Crystal  Space group  System  Method  Remark  Result  lab value
niobium phosphide  P-6m2  (11-20) surface plane, 4.9 Å thin film  PET-OMAD-S (machine-learned potential)  -  E_surf 2.32 J m-2  -
B₂MgO₆Sr₂  C2/m  (100) surface plane, 7.9 Å thin film  PBEsol  -  calculated band gap Eg 3.40 eV  bulk B2MgO6Sr2 (C2/m): optical gap = 7.21 eV (single crystal, UV cut-off edge in transmission)
MgFeF₄ (magnesium iron fluoride)  Cmmm  neutral Mg vacancy (V_Mg), 24-atom simulation cell, with respect to the elemental phases  PBEsol  doubtful  defect formation enthalpy ΔHf 4.40 eV  -
fluorite-type cobalt disilicide  -  -  PBEsol  -  lattice constant a 5.313 Å; ρ 5.097 g/cm³; avg. NN distance rNN 2.301 Å; minimum interatomic distance 2.301 Å  a = 5.376 Å (fluorite type), density = 4.95 g/cm³ (cubic)
tetragonal tin(II) fluoride  -  (101) surface plane, 8.6 Å thin film  HSE06  -  valence band maximum below the vacuum level 6.47 eV  -
ordered Hf₀.₂₅Zr₀.₅Ti₀.₂₅O₂  C222  -  PBEsol+U  doubtful: it includes the strain energy of another functional's geometry  HfTi₃O₈–HfZr₃O₈ mixing energy (C222 endmembers as reference) 9.051 meV atom⁻¹  -
FeNiB₂ (iron nickel boride)  Amm2  -  LDA  -  lattice constant a 2.999 Å; lattice constant b 2.803 Å; cell length c 7.171 Å; ρ 7.502 g/cm³; avg. NN distance rNN 1.937 Å; minimum interatomic distance 1.824 Å  -
ordered In₀.₇₅Ga₀.₂₅Te₀.₅Se₀.₅  C2  -  PBEsol  -  formation enthalpy -0.34 eV atom⁻¹  -